First-principles data

PBE+D3(BJ) predicts that an isolated sheet of VCl3 in #148 (1 layer) has a formation energy of -1.27 eV per atom. GGA-PBE predicts that Sb3Al3P2As4 in #8 has a formation energy of -0.16 eV per atom. SCAN gives PtPd3Ge2Si2 in #6 (remark: doubtful: it includes the strain energy of another functional's geometry) a formation energy of -0.60 eV per atom. r2SCAN+rVV10 gives Sb2S2BrI in #31 (remark: doubtful: it includes the strain energy of another functional's geometry) a formation energy of -0.59 eV per atom. r²SCAN predicts that L10 NiZn has a formation energy of -0.26 eV per atom. GGA-PBE predicts that Cu3Sn in #194 has a formation energy of 0.01 eV per atom. Measurements on Cu3Sn (orthorhombic Cu3Ti type, Pmmn) find a formation enthalpy of -32.8 kJ/mol. SevenNet-l3i5 (machine-learned potential) gives Ni2In3 in #164 a formation energy of -0.17 eV per atom. When it is measured, the formation enthalpy is -104 kJ/mol (at 298 K). r²SCAN predicts that RuCo4 in #12 (remark: doubtful: it includes the strain energy of another functional's geometry) has a formation energy of 0.12 eV per atom. GGA-PBEsol gives PbSi2C2Sn in #8 a formation energy of 0.40 eV per atom. MACE-MPA-0 (machine-learned potential) predicts that HfNbTiGeO8 in #16 has a formation energy of -2.80 eV per atom. r²SCAN predicts that Y2CoAgSb2 in R3m (remark: doubtful: it includes the strain energy of another functional's geometry) has a formation energy of -0.72 eV per atom. GGA-PBE gives α-cristobalite SiO2 in #92 a formation energy of -2.70 eV per atom. When it is measured, the formation enthalpy is -909 kJ/mol (α-cristobalite, 298 K).